epsilon-bismuth oxide (space group Pccn, no. 56) was studied in r²SCAN, where its volume equals 18 Å³/atom. Experimentally, it has a volume of 17.62 Å³/atom (293 K, diffraction). orthorhombic BaCaCdAs2 (space group Cmc2_1, no. 36) was studied in BLYP, where its hole mass (harmonic mean over directions) equals 0.225 m_e. Within GGA-PBEsol, ReTe2 (space group P63/mmc) (remark: doubtful: it includes the strain energy of another functional's geometry) is found to have a formation energy of 0.2 eV/atom. Within EAM (force field), cubic Mo15Co (space group Pm-3m, no. 221) (uniaxial [111] strain of +0.75%) is found to have a volume of 16 Å³/atom. IrAlO4 (space group I41md) (-1% uniaxial strain along [110]) was studied in GGA-PBEsol, where its density of states within about 0.4 eV of the Fermi level equals 0.334 states/eV per atom, its energy relative to the unstrained cell equals 0.508 meV/atom and its uniaxial stress, positive in tension equals -1.517 GPa. tetragonal HfZrCo2Pt2Zn2 (space group P-4m2, no. 115) was studied in GGA-PBEsol, where its density of states within about 0.2 eV of the Fermi level equals 0.448 states/eV per atom, its spin polarisation near the Fermi level equals 27.08 % and its largest spin moment on one atom equals 0.942 μB. Within HSE, orthorhombic Ca3MgZn3 (space group Imm2, no. 44) is found to have a density of states within about 0.2 eV of the Fermi level of 0.566 states/eV per atom. Within GGA-PBEsol, monoclinic In2BP2As (space group Cm, no. 8) is found to have a volume of 21 Å³/atom. Within BLYP, tetragonal CsLiOsO4 (space group I-4, no. 82) is found to have a formation energy of -1.7 eV/atom. Within r²SCAN, rhombohedral Ba2CoAu (space group R3m, no. 160) is found to have a density of states within about 0.2 eV of the Fermi level of 1.412 states/eV per atom, a spin polarisation near the Fermi level of -45.31 % and a largest spin moment on one atom of 1.852 μB. monoclinic Y4H11F (space group Cm, no. 8) was studied in r²SCAN, where its density equals 4.080 g/cm³, its mean distance to the nearest neighbour equals 2.128 Å, its lattice constant a equals 14.87 Å, its lattice constant b equals 3.663 Å, its lattice constant c equals 6.379 Å and its β of the conventional cell equals 115.3 °. Within rev-vdW-DF2, hexagonal boron triiodide (space group P6_3/m, no. 176) (at a pressure of 2 GPa) (remark: doubtful) is found to have a hole mass (harmonic mean over directions) of 1.093 m_e. rhombohedral Ta2Zn2C (space group R-3m, no. 166) (using the Ta2Au2C cell parameters) was studied in SevenNet-l3i5 (machine-learned potential), where its shear modulus (Hill average) equals 28.37 GPa, its Young's modulus (Hill average) equals 76.59 GPa, its elastic constant C11 equals 136.6 GPa, its elastic constant C12 equals 57.39 GPa, its elastic constant C13 equals 52.61 GPa and its elastic constant C33 equals 170.1 GPa. Within rev-vdW-DF2, Ag2HfBr5I (space group I4mm) is found to have a volume of 36 Å³/atom. orthorhombic FeGaIn (space group Pmmm, no. 47) was studied in rMS-RPBEl (remark: doubtful: it includes the strain energy of another functional's geometry), where its formation energy equals 0.0 eV/atom. monoclinic Hf2ZrTiSi4 (space group Pm, no. 6) was studied in r²SCAN, where its shortest distance from Zr to its first shell of neighbours equals 2.714 Å and its longest distance from Zr to its first shell of neighbours equals 2.890 Å.